rhombohedral Rb2InBiI6 [R3] by r2SCAN0 => mean atomic volume 48.6 A^3/atom
Ga5Al2N5P2 [Cm] by PET-MAD-S 1.6 (machine-learned potential) => mean atomic volume 13.3 A^3/atom
rhombohedral Ta2NbCo9 [R-3m] by r2SCAN meta-GGA => mean atomic volume 11.7 A^3/atom
monoclinic SrTlO2Br [P2_1/m] by HSE06 hybrid DFT => mean atomic volume 25.0 A^3/atom
monoclinic Cu2HgSnSe3S [Cm] by GGA-PBEsol => mean atomic volume 23.4 A^3/atom
scheelite-type yttrium orthotantalate by r2SCAN meta-GGA => mean atomic volume 12.4 A^3/atom [experimental value: YTaO4 (P2/c): volume = 12.21 Å³/atom (diffraction)]
hexagonal LuCuIn [P-62m] by r2SCAN+D3(BJ)-ATM => mean atomic volume 19.6 A^3/atom
CaPtPdIn [F-43m] by MACE-MPA-0 (machine-learned potential) => mean atomic volume 19.4 A^3/atom
VPtGa [I4mm] by MACE-MPA-0 (machine-learned potential) => mean atomic volume 14.5 A^3/atom
ScZn2 [P63/mmc] by vdW-DF2 => mean atomic volume 17.5 A^3/atom
monoclinic CaBiO2Cl [P2_1/m] by MACE-MPA-0 (machine-learned potential) => mean atomic volume 20.5 A^3/atom
Cu8SiGe [P4/m] by r2SCAN-L => mean atomic volume 12.2 A^3/atom
monoclinic Zr2B [C2/m] by SevenNet-l3i5 (machine-learned potential) => mean atomic volume 17.2 A^3/atom
tetragonal Sc8Co3Au3Cu2 [I4/mmm] by GGA-PBEsol => mean atomic volume 16.8 A^3/atom
orthorhombic ordered Ba0.75Sr0.25Se0.75Te0.25 [Immm] by PET-OMAD-S (machine-learned potential) => mean atomic volume 35.7 A^3/atom
cubic KNaLiRhH6 [F-43m] by r2SCAN meta-GGA => mean atomic volume 10.7 A^3/atom